Task: estimate the PBE+D3(BJ) result for tetragonal Li4NF in I4_1/a.
Answer: calculated widest gap near the Fermi level 2.271 eV and calculated gap between filled and empty levels 2.271 eV

Q: What does MACE-MPA-0 (machine-learned potential) give for the (11-20) surface of CaCN2 in R-3m (5.6 Å film)?
A: The surface energy is 0.76 J/m².

Task: estimate the RPBE result for trigonal CuZnS2 in P3m1 (ε_biaxial = +2%, strain plane (0001)).
Answer: density of states within about 0.4 eV of the Fermi level 0.520 states/eV per atom

Task: estimate the SevenNet-0 (machine-learned potential) result for an antimony-on-lead substitution (Sb_Pb) in orthorhombic Au2PbP2 in Cmcm (substituted fraction x = 1/6).
Answer: substitution energy 0.22 eV

Task: estimate the PBE result for trigonal CdZnNF (11-20) in P3m1 (5.1-Å-thick slab).
Answer: ionization potential 4.81 eV

Task: estimate the LDA result for trigonal PbSbAsO6 in P-31c.
Answer: hole mass (harmonic mean over directions) 0.646 m_e

Q: What does PBE give for orthorhombic TaNbAsP (010) in Imm2 (8.5-Å-thick slab)?
A: The work function is 4.69 eV.

Task: estimate the rev-vdW-DF2 result for a neutral N vacancy (site 3 of 4) in Ta5NbN6 in Pmm2 (24-atom cell).
Answer: density of states within about 0.4 eV of the Fermi level 0.257 states/eV per atom

Task: estimate the PBEsol result for orthorhombic Cs2PtCl3F3 in Fmm2 (remark: doubtful: the cell and its end members may not have kept one structure).
Answer: energy of mixing from Cs2PtF6 and Cs2PtCl6 in the Fm-3m structure 28.75 meV/atom

Task: estimate the PBE+D3 result for a freestanding sheet of monoclinic BiSbTe3 in Cm (1 monolayer).
Answer: ionization potential 5.11 eV

Task: estimate the r2SCAN result for a vanadium-on-titanium substitution (site 7 of 7) in monoclinic HfTi7Si8 in Pm (substituted fraction x = 1/14).
Answer: density of states within about 0.4 eV of the Fermi level 0.380 states/eV per atom

Q: What does PBE give for orthorhombic SnHf2SiO8 in Imm2?
A: The bulk modulus is 198 GPa.

Task: estimate the r2SCAN result for a cadmium-on-aluminum substitution (Cd_Al) in cubic aluminum nitride in F-43m (substituted fraction x = 1/27).
Answer: net spin moment of the cell 1 μB and largest spin moment on one atom 0.131 μB

As measured, bulk NiSbS (P213) has a band gap of 0 eV (metallic, no gap).
Q: What does PBE give for cubic nickel antimony sulfide (001) in P2_13 (8.8-Å-thick slab)?
A: The calculated band gap is 0.00 eV.

Q: What does LDA give for a (110) surface slab of tin (approx. thickness 12 Å, In instead of the outermost Sn)?
A: The calculated band gap is 0.00 eV.

Q: What does PBEsol give for a sheet of ZrTe5 (remark: doubtful: the k-points may have missed a band edge, or a crossing of bands)?
A: The ionization potential is 4.50 eV.

Task: estimate the HSE06 result for orthorhombic TiGeO4 in Cmmm.
Answer: calculated smallest direct gap 2.760 eV

Q: What does PBEsol give for NaAgCl2 in P4/mmm?
A: The formation energy is -1.14 eV per atom.

Task: estimate the PBE+D3 result for trigonal Mg2ZnS3 (11-20) in P-3m1 (5.4-Å-thick slab).
Answer: electron affinity 4.37 eV

Task: estimate the PBEsol result for rhombohedral Ga4P2AsSb in R3m.
Answer: lattice constant a 4.005 Å, lattice constant c 39.30 Å, density 4.906 g/cm³, mean distance to the nearest neighbour 2.409 Å and shortest distance between two atoms 2.359 Å

Task: estimate the PBEsol result for orthorhombic TiVO4 (010) in Cmmm (13.0-Å-thick slab).
Answer: work function 5.35 eV

Q: What does PBEsol give for a neutral palladium-on-iron antisite defect (Pd_Fe) in L12 Pd3Fe (Fe-rich limit, 32-atom supercell)?
A: The formation energy is 0.23 eV.

Task: estimate the r2SCAN result for CuPt-ordered In2AsSb in R3m (remark: doubtful).
Answer: density of states within about 0.4 eV of the Fermi level 0.028 states/eV per atom

Q: What does PBE+D3(BJ) give for Cu2STe in P4mm?
A: The volume is 18.3 Å³ per atom.